Simulation summary

## tetragonal BiBa2 (I4/mmm, tetragonal)
SCAN results
average DOS within approximately ±0.4 eV of the Fermi level: 0.536 states/eV per atom

## rhombohedral NbTaK2O6 (R3m, rhombohedral)
BLYP results
atomic volume: 13.6 Å3/atom

## monoclinic NaKH2O2 (Pm, monoclinic)
RPBE results
calculated VBM–CBM gap: 2.76 eV

## Hf4Pt2AlGa (Pmmm), 1 + 1 superlattice
DFT (r2SCAN) results
E_f: -0.71 eV/atom

## Ti4CN (I-4m2)
DFT (r2SCAN) results
average DOS within approximately ±0.4 eV of the Fermi level: 0.498 states/eV per atom

## orthorhombic NiPt2Fe (Pmmm, orthorhombic)
DFT-PBEsol results
E_f: -0.18 eV/atom

## Sr2MnWO6 (Fm-3m)
HSEsol results
net magnetization: 0.50 μ_B/atom

## orthorhombic SrBaO4 (Pmmn, orthorhombic), 2/2 superlattice
DFT (r2SCAN) results
electron effective mass m*: 0.59 mₑ

## trigonal MoWCSi (P3m1, trigonal)
DFT (LDA) results
remark: doubtful: it includes the strain energy of another functional's geometry
E_f: -0.11 eV/atom

## hexagonal LaTeF (P63mc, hexagonal)
WC results
remark: doubtful: it includes the strain energy of another functional's geometry
E_f: -2.52 eV/atom

## α-BeCl2 (Ibam)
PBE+D3(BJ) results
calculated VBM–CBM gap: 6.54 eV

## tetragonal NbTaSrLi2O7 (P4/mmm, tetragonal), 2/2 superlattice
DFT-PBEsol results
harmonic average of the effective mass of holes over crystal directions: 1.633 mₑ

## WSe2, 2D sheet, 2L, parallel orientation, Se eclipsing Se
rev-vdW-DF2 results
calculated VBM–CBM gap: 1.46 eV

## orthorhombic Ag3Al3Li2 (Pmmn, orthorhombic), 2/2 superlattice
optB86b-vdW results
remark: doubtful: it includes the strain energy of another functional's geometry
E_f: -0.16 eV/atom

## cubic TiBaO3
DFT-PBEsol results
atomic volume: 12.6 Å3/atom
lab value: volume 13.14 Å³/atom (298 K, diffraction)

## tetragonal ZnSrF4 (P4/mmm, tetragonal)
DFT (LDA) results
remark: doubtful
harmonic average of the effective mass of holes over crystal directions: 1.797 mₑ

## orthorhombic Ga2InN2Sb (Imm2, orthorhombic)
DFT-PBEsol results
average DOS within approximately ±0.4 eV of the Fermi level: 0.184 states/eV per atom

## GaInSSe, 2D sheet
vdW-DF2 results
remark: doubtful
conduction band minimum below the vacuum level: 4.32 eV

## orthorhombic IrNi (Pmmn, orthorhombic), 2/2 superlattice
DFT-PBEsol results
average DOS within approximately ±0.4 eV of the Fermi level: 1.360 states/eV per atom

## AgCuIn2Se4 (I-4)
DFT-PBE results
calculated VBM–CBM gap: 0.00 eV
lab value: AgCuIn2Se4 (alloy, I-42d): band gap 1.14 eV (film, optical absorption)

## Sb2SeTe2, sheet, two layers, turned 180°, Te over Se
PBE+D3 results
calculated VBM–CBM gap: 0.36 eV

## GaInS2, 2D sheet
DFT (LDA) results
calculated VBM–CBM gap: 1.81 eV

## rhombohedral Sn3HfS8 (R-3m, rhombohedral)
MACE-MPA-0 (machine-learned potential) results
atomic volume: 23.9 Å3/atom

## monoclinic W2Mo2S4Se3Te (Pm, monoclinic), 1/1 superlattice
PET-OMAD-S+D3(BJ) (machine-learned potential) results
atomic volume: 18.1 Å3/atom